Ge (P4₃2₁2) by PET-OMAD-S (machine-learned potential) → volume 20.2 Å³ per atom; vs expt.: volume = 20.45 Å³/atom (diffraction)
SnPbGe₂Se₄ (Pm) by GW (G₀W₀@PBE) → calculated VBM–CBM gap 0.84 eV
Ga₃PAsSb (Cm) by PBE → min. optical phonon freq. at Γ (imag. as negative) 63.10 1/cm
FeCoPd (I4mm), (100) surface, 5.8 Å film by PBEsol → net magnetic moment μ 1.74 μB/atom
Cu₂WP₂Cl₂ (Fmm2), two-dimensional structure, 4 layers by PBE+D3(BJ) (remark: doubtful) → E_vac − EF 3.83 eV
Si3CGe2 (P3m1), (11-20) surface, 3.6 Å film by PET-OMat-S (machine-learned potential) → surface energy γ 0.53 J/m²
TaNbCN (R3m) by PBEsol → ΔEf -0.95 eV atom⁻¹
AuCoAs₂ (P3̄m1) by PBE → ΔEf -0.05 eV atom⁻¹